Computed values

| crystal | symmetry | theory | result | lab value |
|---|---|---|---|---|
| AuCs5O2Se | P4/mmm | GGA-PBEsol | formation energy -1.07 eV/atom | - |
| Ruddlesden–Popper O7Sr3Ti2 | - | GGA-PBEsol | volume 12.7 Å³/atom | volume = 12.92 Å³/atom (diffraction) |
| Sr4PdCuZn2 | P-6 | GGA-PBEsol | volume 31.8 Å³/atom | - |
| Ge8H24N6NiO4 | P-1 | mBEEF | hole mass (harmonic mean over directions) 3.701 m_e; largest spin moment on one atom 1.584 μB | - |
| PtSbSe | P3m1 | MS-PBEl | formation energy -0.34 eV/atom | - |
| C5H10N2Te2 | C2/c | GGA-PBEsol | hole mass (harmonic mean over directions) 0.987 m_e | - |
| Co3P | I-4 | HSE | magnetic moment 1.01 μB/atom | - |
| Li7O6V | R3 | rVV10 | hole mass (harmonic mean over directions) 1.077 m_e | - |